{"compound": "diamond-cubic Ge", "space_group": "Fd-3m", "method": "DFT-r2SCAN", "a-axis lattice thermal conductivity at 300 K (r2SCAN, phonon BTE) [W/(m K)]": 62.24, "b-axis κ_l at T = 300 K obtained by solving the BTE with the r²SCAN functional [W/(m K)]": 62.24, "κ_L,c(300 K) from DFT (r2SCAN) + phonon BTE [W/(m K)]": 62.24, "thermal-conductivity-weighted median phonon mean free path at 300 K from r2SCAN BTE calculations [nm]": 350.7, "isotropic average of the lattice thermal conductivity tensor at 300 K without isotopic disorder (phonon Boltzmann equation, r2SCAN meta-GGA) [W/(m K)]": 70.68, "four-phonon (4ph) share of scattering among the phonons responsible for heat transport at 300 K from the Peierls–Boltzmann equation in r2SCAN [%]": 8.5, "lab value": "thermal conductivity 0.59 W/(cm K) (cubic), thermal conductivity 58 W/(m K)"}
{"compound": "YbMg2Bi2", "space_group": "P-3m1", "method": "r2SCAN+rVV10", "remark": "without scattering by electrons", "a-axis lattice thermal conductivity at 300 K (r2SCAN, phonon BTE) [W/(m K)]": 3.86, "b-axis κ_l at T = 300 K obtained by solving the BTE with the r²SCAN functional [W/(m K)]": 3.86, "κ_L,c(300 K) from DFT (r2SCAN) + phonon BTE [W/(m K)]": 5.22, "isotropic average of the lattice thermal conductivity tensor at 300 K without isotopic disorder (phonon Boltzmann equation, r2SCAN meta-GGA) [W/(m K)]": 4.36, "lattice thermal conductivity along the most conductive direction at 300 K (BTE, r2SCAN) [W/(m K)]": 5.22, "lab value": "thermal conductivity 2.8 W/(m K) (polycrystal, 95% dense, 295 K, less the electrons' part, laser flash)"}
{"compound": "BeB2C2", "space_group": "Pmmn", "method": "DFT-r2SCAN", "a-axis lattice thermal conductivity at 300 K (r2SCAN, phonon BTE) [W/(m K)]": 164.16, "b-axis κ_l at T = 300 K obtained by solving the BTE with the r²SCAN functional [W/(m K)]": 42.71, "κ_L,c(300 K) from DFT (r2SCAN) + phonon BTE [W/(m K)]": 159.64, "thermal-conductivity-weighted median phonon mean free path at 300 K from r2SCAN BTE calculations [nm]": 175.3, "isotropic average of the lattice thermal conductivity tensor at 300 K without isotopic disorder (phonon Boltzmann equation, r2SCAN meta-GGA) [W/(m K)]": 130.45, "four-phonon (4ph) share of scattering among the phonons responsible for heat transport at 300 K from the Peierls–Boltzmann equation in r2SCAN [%]": 4.0}
{"compound": "Ac3BiO7", "space_group": "Cmcm", "method": "DFT-r2SCAN", "a-axis lattice thermal conductivity at 300 K (r2SCAN, phonon BTE) [W/(m K)]": 1.87, "b-axis κ_l at T = 300 K obtained by solving the BTE with the r²SCAN functional [W/(m K)]": 2.70, "κ_L,c(300 K) from DFT (r2SCAN) + phonon BTE [W/(m K)]": 3.71, "thermal-conductivity-weighted median phonon mean free path at 300 K from r2SCAN BTE calculations [nm]": 45.5, "isotropic average of the lattice thermal conductivity tensor at 300 K without isotopic disorder (phonon Boltzmann equation, r2SCAN meta-GGA) [W/(m K)]": 2.76, "four-phonon (4ph) share of scattering among the phonons responsible for heat transport at 300 K from the Peierls–Boltzmann equation in r2SCAN [%]": 19.9}
{"compound": "Cu2BeGeS4", "space_group": "I-42m", "method": "DFT-r2SCAN", "a-axis lattice thermal conductivity at 300 K (r2SCAN, phonon BTE) [W/(m K)]": 9.48, "b-axis κ_l at T = 300 K obtained by solving the BTE with the r²SCAN functional [W/(m K)]": 9.48, "κ_L,c(300 K) from DFT (r2SCAN) + phonon BTE [W/(m K)]": 8.62, "thermal-conductivity-weighted median phonon mean free path at 300 K from r2SCAN BTE calculations [nm]": 127.2, "isotropic average of the lattice thermal conductivity tensor at 300 K without isotopic disorder (phonon Boltzmann equation, r2SCAN meta-GGA) [W/(m K)]": 9.33, "four-phonon (4ph) share of scattering among the phonons responsible for heat transport at 300 K from the Peierls–Boltzmann equation in r2SCAN [%]": 11.5}
{"compound": "Y2S3", "space_group": "R-3c", "method": "DFT-r2SCAN", "a-axis lattice thermal conductivity at 300 K (r2SCAN, phonon BTE) [W/(m K)]": 5.51, "b-axis κ_l at T = 300 K obtained by solving the BTE with the r²SCAN functional [W/(m K)]": 5.51, "κ_L,c(300 K) from DFT (r2SCAN) + phonon BTE [W/(m K)]": 6.62, "thermal-conductivity-weighted median phonon mean free path at 300 K from r2SCAN BTE calculations [nm]": 59.2, "isotropic average of the lattice thermal conductivity tensor at 300 K without isotopic disorder (phonon Boltzmann equation, r2SCAN meta-GGA) [W/(m K)]": 5.89, "four-phonon (4ph) share of scattering among the phonons responsible for heat transport at 300 K from the Peierls–Boltzmann equation in r2SCAN [%]": 5.3}
{"compound": "ordered Mg0.5Zn0.5Te0.5Se0.5", "space_group": "R3m", "method": "DFT-r2SCAN", "a-axis lattice thermal conductivity at 300 K (r2SCAN, phonon BTE) [W/(m K)]": 15.22, "b-axis κ_l at T = 300 K obtained by solving the BTE with the r²SCAN functional [W/(m K)]": 15.22, "κ_L,c(300 K) from DFT (r2SCAN) + phonon BTE [W/(m K)]": 11.43, "thermal-conductivity-weighted median phonon mean free path at 300 K from r2SCAN BTE calculations [nm]": 96.2, "isotropic average of the lattice thermal conductivity tensor at 300 K without isotopic disorder (phonon Boltzmann equation, r2SCAN meta-GGA) [W/(m K)]": 14.70, "four-phonon (4ph) share of scattering among the phonons responsible for heat transport at 300 K from the Peierls–Boltzmann equation in r2SCAN [%]": 15.0}
{"compound": "beta-GaS", "space_group": "P63/mmc", "method": "r2SCAN+rVV10", "a-axis lattice thermal conductivity at 300 K (r2SCAN, phonon BTE) [W/(m K)]": 40.89, "b-axis κ_l at T = 300 K obtained by solving the BTE with the r²SCAN functional [W/(m K)]": 40.89, "κ_L,c(300 K) from DFT (r2SCAN) + phonon BTE [W/(m K)]": 3.04, "thermal-conductivity-weighted median phonon mean free path at 300 K from r2SCAN BTE calculations [nm]": 143.1, "isotropic average of the lattice thermal conductivity tensor at 300 K without isotopic disorder (phonon Boltzmann equation, r2SCAN meta-GGA) [W/(m K)]": 30.32, "four-phonon (4ph) share of scattering among the phonons responsible for heat transport at 300 K from the Peierls–Boltzmann equation in r2SCAN [%]": 10.7, "lab value": "thermal conductivity 10 W/(m K) (single crystal, in the basal plane, 295 K, steady-state heat flow)"}